Calculated properties

When Mg2Cd3SSe4 (Cm) is calculated with WC, the volume is 26.7 Å³ per atom.

We ran PBEsol on V₄SbSe₈ (F4̄3m) and found that its volume is 20.5 Å³ per atom.

We ran r²SCAN on Ni₄Nb (Imma) and found that its volume is 11.8 Å³ per atom.

When Co₂La₂O₅ (C2/c) is calculated with PBEsol, the volume is 12.1 Å³ per atom.

We ran rVV10 on HfTiBr5I (Cm) (remark: doubtful) and found that its volume is 30.9 Å³ per atom.

We ran PBEsol on GaAl₃Hg₄Co₄Rh₄ (P4̄3m) and found that its volume is 14.3 Å³ per atom.

When PdTiZr₂Te₈ (Pm) is calculated with r²SCAN+rVV10, the volume is 29.0 Å³ per atom.

We ran TM on ZrMgLi₂Se₄ (P2/m) and found that its volume is 20.0 Å³ per atom.

We ran PET-OMat-S (machine-learned potential) on Al₂Cu₃Pd₄ (P3̄m1) and found that its volume is 13.8 Å³ per atom.

We ran SevenNet-l3i5 (machine-learned potential) on Zn₅Ni (Amm2) and found that its volume is 13.7 Å³ per atom.

We ran r²SCAN on InCu₂Pt₃ (Cmmm) and found that its volume is 14.7 Å³ per atom.

When K3RbLi4Te4 (I4mm) is calculated with PET-OMat-S (machine-learned potential), the volume is 31.1 Å³ per atom.

We ran r²SCAN on Cd₃Mg₂S₃Se₂ (Imm2) and found that its volume is 25.6 Å³ per atom.

When AgBrCl (P2₁/m) is calculated with r²SCAN+D3(BJ), the volume is 25.7 Å³ per atom.

When Cs3F2Cl (P-3m1) is calculated with PET-MAD-S 1.6 (machine-learned potential), the volume is 31.5 Å³ per atom.

We ran EAM (force field) on CuTa₅ (C2/m) (remark: doubtful: it relaxed to a cell whose proportions differ from the given one's by over 8%) and found that its volume is 17.0 Å³ per atom.

We ran MACE-MPA-0 (machine-learned potential) on Ti₆CO₂ (Pnnm) and found that its volume is 12.4 Å³ per atom.

We ran PBEsol on Cs2AgBiI5Br (I4mm) and found that its volume is 41.2 Å³ per atom.

When Ga₂Al₂IrCo₃ (Pmmm) is calculated with r²SCAN, the volume is 12.1 Å³ per atom.

When NiK₄O₄ (C2/m) is calculated with r²SCAN, the volume is 17.5 Å³ per atom.

When Sr₄PSbICl (P2/m) is calculated with HSE06, the volume is 35.9 Å³ per atom.

We ran r²SCAN on Cr₂ReO₆ (P4₂/mnm) and found that its volume is 10.2 Å³ per atom. Experimentally, it has a volume of 10.22 Å³/atom (diffraction).

When Nb3Mo13 (Pm-3m) is calculated with MACE-MPA-0 (machine-learned potential), the volume is 16.1 Å³ per atom.

When Ta3V2Si (Cmmm) is calculated with PBEsol, the volume is 15.3 Å³ per atom.